First-principles data

Measurements on unstrained MgGeO3 (C2/c) find a volume of 10.88 Å³/atom (293 K, diffraction). According to rMS-RPBEl, post-perovskite MgGeO₃ (under biaxial strain of -2% in the (010) plane) has an atomic volume of 9.1 Å³/atom.
At the DFT-PBEsol level, Ca₄P₂ClBr (P2/m, No. 10) shows an atomic volume of 25.4 Å³/atom.
When unstrained TiPdGe (P-62m) is measured, the volume is 15.52 Å³/atom (293 K, diffraction). At the rev-vdW-DF2 level, TiPdGe (P6̄2m, No. 189) (under biaxial strain of +3.6% in the (0001) plane) shows an atomic volume of 16.1 Å³/atom.
At the DFT-HSE06 level, MAX-phase Zr₂InN (under biaxial strain of -0.75% in the (0001) plane) (remark: without LO-TO splitting) shows a highest phonon wavenumber at q = 0 (without LO–TO splitting) of 537 1/cm.
At the DFT-HSE06 level, Y₂InS (R3̄m, No. 166) (remark: without LO-TO splitting) shows a highest phonon wavenumber at q = 0 (without LO–TO splitting) of 305 1/cm.
At the DFT-r2SCAN level, Cs₂KRbCa₄Sb₄ (I4mm, No. 107) shows an ε(0) of 11.2.
At the DFT-HSE06 level, CaAuLi (Imm2) (at 1.5 GPa) shows a lowest q = 0 optical phonon frequency ν_opt (minus sign if imaginary) of 55.67 1/cm.
As measured, Fe2AlB2 (Cmmm) has a saturation moment per atom of 0.5 μB (orthorhombic AlFe2B2 type, powder, SQUID magnetometry). According to DFT-r2SCAN, Fe₂AlB₂ MAB phase has a magnetization M of 0.60 μ_B/atom.
According to HISS+SOC, In₂Ga₃P₂Sb₃ (R3m, No. 160) has a computed VBM–CBM gap of 0.15 eV.
According to sX-LDA, AgZnGaS₃ (Cm, No. 8) has a computed direct band gap of 1.669 eV.
According to DFT-PBEsol, K₂CaI₄ (C2/m, No. 12) has a m_h* (harmonic average over directions) of 0.908 m_0, a Hill-averaged shear modulus G_H of 6.91 GPa, a Hill-averaged Young's modulus of 17.41 GPa, a frequency of the highest optical mode at Γ in the computed cell of 181.8 1/cm, a Poisson's ratio (Hill) of 0.259 and a polycrystalline longitudinal sound velocity of 2.411 km s⁻¹.
At the DFT-r2SCAN level, Sr2Au (Fm-3m) (on the lattice of Ba2Au) shows a mean density of states in a window of roughly ±0.2 eV centred on E_F of 1.036 states/eV per atom, an avg. Fermi velocity v_F of 3.668 10⁵ m/s, an orientationally averaged unscreened plasma frequency of 3.312 eV and a mean ρ_0 × λ over crystal directions of 20.34 10⁻¹⁶ Ω m².